Calculated properties

Ti3NbMoAl (I4/mmm) by HISS -> average volume per atom 16 A^3/atom
ordered CdSnP1.5Sb0.5 (C2), +1.5% biaxial strain in the (010) plane by PET-OMat-S (machine-learned potential) -> average volume per atom 29 A^3/atom
Rb2LiScF6 (Fm-3m) by DFT-LDA -> average volume per atom 13 A^3/atom
BaMgF2 (R-3m) by r2SCAN meta-GGA -> average volume per atom 23 A^3/atom
wurtzite AlSb (P63mc) by PET-MAD-S 1.6 (machine-learned potential) -> average volume per atom 30 A^3/atom; vs measured: AlSb (F-43m): volume 28.86 Å³/atom (diffraction)
Rb2TlI3 (Immm), +0.75% biaxial strain in the (001) plane by r2SCAN meta-GGA -> average volume per atom 49 A^3/atom
V4Nb (R-3m), at 12 GPa by r2SCAN+SOC -> average volume per atom 13 A^3/atom
infinite-layer BaCuO2 by r2SCAN meta-GGA -> average volume per atom 15 A^3/atom